Sn5Te6 (C2/m) was studied in the RPA on the volume (on r²SCAN's orbitals), where its volume by the RPA equals 31.78 Å³ per atom.
Na6CeO5 (I4mm) was studied in the RPA on the volume (on PBEsol's orbitals), where its volume by the RPA equals 14.60 Å³ per atom.
Within the RPA on the volume (on r²SCAN's orbitals), BaThSb2 (I41/amd) is found to have a volume by the RPA of 36.24 Å³ per atom.
In the lab, LiNbO3 (R-3c) shows a volume of 10.29 Å³/atom (diffraction). Within the RPA on the volume (on r²SCAN's orbitals), paraelectric lithium niobate is found to have a volume by the RPA of 10.57 Å³ per atom.
When Mg3Si2O5(OH)4 (P31m) is measured, the volume is 9.95 Å³/atom (diffraction). lizardite-1T (Mg3Si2O5(OH)4) was studied in the RPA on the volume (on r²SCAN's orbitals), where its volume by the RPA equals 10.06 Å³ per atom.
Th2Tc2C3 (C2/m, #12) was studied in the RPA on the volume (on r²SCAN's orbitals), where its volume by the RPA equals 15.54 Å³ per atom.
Measurements on Mg3BN3 (P63/mmc) find a volume of 12.46 Å³/atom (diffraction). Within the RPA on the volume (on r²SCAN's orbitals), low-pressure magnesium boron nitride is found to have a volume by the RPA of 12.39 Å³ per atom.
Within the RPA on the volume (on r²SCAN's orbitals), spinel Y2MgS4 is found to have a volume by the RPA of 24.23 Å³ per atom.
Sr3Ga(BO3)3 (R-3) was studied in the RPA on the volume (on r²SCAN's orbitals), where its volume by the RPA equals 11.51 Å³ per atom.
Ta3Nb2B6 (Amm2, #38) was studied in the RPA on the volume (on r²SCAN's orbitals), where its volume by the RPA equals 10.66 Å³ per atom.
Within the RPA on the volume (on r²SCAN's orbitals), Suzuki-type Li6MgBr8 (Fm-3m, #225) is found to have a volume by the RPA of 21.12 Å³ per atom.
When Ag3PS4 (Pmn21) is measured, the volume is 21.32 Å³/atom (diffraction). Ag3PS4 (Pmn21) was studied in the RPA on the volume (on r²SCAN's orbitals), where its volume by the RPA equals 21.19 Å³ per atom.
Within the RPA on the volume (on r²SCAN's orbitals), Ag5Te4 (I4/m, #87) is found to have a volume by the RPA of 23.54 Å³ per atom.
Measurements on LiBeN (P21/c) find a volume of 8.58 Å³/atom (diffraction). LiBeN (P2_1/c, #14) was studied in the RPA on the volume (on r²SCAN's orbitals), where its volume by the RPA equals 8.41 Å³ per atom.
In the lab, Na2La2Ti3O10 (I4/mmm) shows a volume of 12.36 Å³/atom (diffraction). Within the RPA on the volume (on PBEsol's orbitals), Ruddlesden–Popper Na2La2Ti3O10 is found to have a volume by the RPA of 12.39 Å³ per atom.
K2NaCl3 (P-3m1, #164) was studied in the RPA on the volume (on PBEsol's orbitals), where its volume by the RPA equals 27.87 Å³ per atom.